monoclinic CsBa2SnS4Cl (P2_1/c) / HSE06 / lattice constant a 10.019 Å / lattice constant b 8.928 Å / lattice constant c 12.716 Å / cell angle β 91.06 degrees
rock-salt YbSe (Fm-3m) / PBEsol / lattice constant a 5.728 Å [experiment: a = 5.932 Å (diffraction)]
tetragonal BaMn2P2 (I4/mmm) / r2SCANh / lattice constant a 4.082 Å / lattice constant c 13.163 Å [experiment: a = 4.038, c = 13.065 Å (ThCr2Si2-type tetragonal, 300 K, powder XRD)]
Cr2GeC MAX phase / revPBE+D3 / lattice constant a 2.900 Å / lattice constant c 11.871 Å [experiment: a = 2.95, c = 12.08 Å (MAX phase)]
orthorhombic EuMnO3 (Pnma) / r2SCANh / lattice constant a 5.480 Å / lattice constant b 7.639 Å / lattice constant c 5.377 Å [experiment: a = 5.866, b = 7.448, c = 5.34 Å (diffraction, on the paper's own axes)]
tetragonal Cu4O3 (I4_1/amd) / revPBE / lattice constant a 5.989 Å / lattice constant c 9.912 Å [experiment: a = 5.84, c = 9.93 Å (paramelaconite, tetragonal)]
orthorhombic CrAs (Pnma) / vdW-DF3-opt2 / lattice constant a 5.504 Å / lattice constant b 3.594 Å / lattice constant c 6.075 Å [experiment: a = 3.49 Å (oP8, on the paper's own axes)]
monoclinic LaVI5O16 (P2_1/c) / revPBE+D3 / lattice constant a 7.512 Å / lattice constant b 18.165 Å / lattice constant c 12.595 Å / cell angle β 124.34 degrees
witherite (BaCO3) (Pnma) / HSEsol / lattice constant a 6.357 Å / lattice constant b 5.268 Å / lattice constant c 8.847 Å [experiment: a = 6.434, b = 5.315, c = 8.904 Å (diffraction, on the paper's own axes)]
D024 TiPd3 (P63/mmc) / vdW-DF-cx / lattice constant a 5.480 Å / lattice constant c 8.950 Å [experiment: a = 5.49 Å (hP16)]
cubic Laves phase LaRu2 / r2SCAN / lattice constant a 7.690 Å [experiment: a = 7.702 Å (experimental value quoted from Compton and Matthias)]
cubic HoN (Fm-3m) / r2SCAN / lattice constant a 4.857 Å [experiment: a = 4.874 Å (NaCl type)]
monoclinic SnGeS3 (P2_1/c) / vdW-DF-cx / lattice constant a 7.164 Å / lattice constant b 9.990 Å / lattice constant c 6.862 Å / cell angle β 105.09 degrees [experiment: b = 10.22, c = 6.873 Å (on the paper's own axes)]
orthorhombic Ba3Er2P4S16 (Pbcn) / MS2 / lattice constant a 19.228 Å / lattice constant b 10.327 Å / lattice constant c 12.652 Å [experiment: a = 19.078, b = 10.241, c = 12.568 Å (293 K, diffraction, on the paper's own axes)]
1T-TiS2 / vdW-DF2 / lattice constant a 3.521 Å / lattice constant c 5.968 Å [experiment: a = 3.407, c = 5.695 Å (C6 (CdI2 type), 298 K, near-stoichiometric, slightly Ti-rich)]
orthorhombic PtSi / r2SCANh / lattice constant a 5.620 Å / lattice constant b 3.572 Å / lattice constant c 5.957 Å [experiment: a = 5.577 Å (diffraction, on the paper's own axes)]